Computed values

We ran optB88-vdW on MoP [P-6m2] (biaxial ε∥ = +1.5%, (0001) plane) and found that its DOS within ~0.2 eV of EF is 0.466 states/eV per atom, its Fermi-surface average of vF is 5.369 10⁵ m/s, its ħω_p (directional average) is 5.127 eV, its Drude plasma frequency for light polarized in the basal plane is 4.887 eV, its Drude plasma energy ħω_p along the c axis is 5.575 eV and its ρ0λ averaged over transport directions is 11.44 10⁻¹⁶ Ω m².

We ran DFT (r2SCAN) on rock-salt InSe (biaxial ε∥ = +2.25%, (001) plane) and found that its DOS within ~0.2 eV of EF is 0.437 states/eV per atom and its Fermi-surface average of vF is 8.673 10⁵ m/s.

When TaAu5 [P4/mmm] is calculated with DFT (PBEsol), the bulk modulus B is 185 GPa.

When zircon-type LuVO4 (biaxial ε∥ = +1.6%, (001) plane) is calculated with r²SCAN+rVV10, the elastic strain energy is 5.546 meV per atom and the average in-plane stress (tensile positive) is 4.248 GPa.

When Ni2Si3 [P63/mmc] is calculated with DFT (PBEsol), the bulk resistivity at room temperature is 9.4 micro-ohm cm.

We ran MACE-MPA-0 (machine-learned potential) on Sc2Au3Cu [P4mm] and found that its maximum zone-centre vibrational frequency of the computational cell is 232.9 cm⁻¹.

When Zn5S4Te [I-4m2] is calculated with rev-vdW-DF2, the V/N is 21.7 Å³ per atom.

When AlBiO2 [C2/m] is calculated with hybrid DFT (HSE06), the V/N is 13.6 Å³ per atom.

When Hf4PdPt3Ge4 [P-43m] is calculated with AM05, the direction-averaged hole mass mh (harmonic mean) is 0.367 m₀.

When FePSe [Pmn21] is calculated with optB86b-vdW (remark: doubtful: it includes the strain energy of another functional's geometry), the ΔEf is -0.43 eV atom⁻¹.

When Ga7P2As5 [R3m] is calculated with DFT (r2SCAN) (remark: doubtful), the lattice contribution to the c-axis thermal conductivity at 300 K is 29.16 W/m-K.

When Li2Be2PBi [P4mm] is calculated with SCAN, the calculated lowest direct band-gap energy E_dir is 0.700 eV.

When AgCu2AsTe4 [I-42m] is calculated with DFT (PBEsol), the bulk modulus B is 57 GPa.

When Na2CsNbO4 [I-42m] (-3% biaxial strain in the (001) plane, other dimensions held) is calculated with DFT (r2SCAN), the total (electronic + ionic) dielectric constant is 5.9.

When Pd2Cd5Cu [Cmmm] is calculated with PET-OMat-S (machine-learned potential) (remark: doubtful: it relaxed to a cell whose proportions differ from the given one's by over 8%), the bulk modulus B is 89 GPa.

When Ag2PS4 [I-42m] is calculated with DFT (PBEsol) (remark: without LO-TO splitting), the ω_max(Γ) is 536 cm⁻¹.

In experiments on KTa0.5Nb0.5O3 (alloy), the band gap is 3.6 eV. When K2TaNbO6 [R3] is calculated with DD-r²SCANH, the calculated band gap is 7.13 eV.

We ran PET-MAD-S 1.6+D3(BJ) (machine-learned potential) on Zn3CdAt8 [P-3m1] and found that its bulk modulus B is 23 GPa.

When MnNiO2 [Cmmm] is calculated with RPA@r²SCAN (remark: doubtful: it includes the strain energy of another functional's geometry), the ΔEf is -1.46 eV atom⁻¹.

When AlInSi2S6 [Cm] is calculated with HSE06+D3(BJ), the electron effective mass is 0.41 m₀.

When AuPbAs [P3m1] is calculated with RPA@r²SCAN, the ΔEf is -0.02 eV atom⁻¹.

We ran r²SCAN+rVV10 on SnWS4 [P2/m] and found that its average of the 6 shortest interatomic distances from the W site is 2.419 Å.

Experiment gives unstrained VPt3 (Pm-3m) a volume of 14.49 Å³/atom (diffraction). When L12 VPt3 (+3% axial strain in the [001] direction) is calculated with DFT (PBEsol), the V/N is 14.6 Å³ per atom.

When CsCl-type SrTe [Pm-3m] is calculated with r²SCANh (remark: doubtful: it includes the strain energy of another functional's geometry), the E − E_rocksalt is 270.9 meV per atom.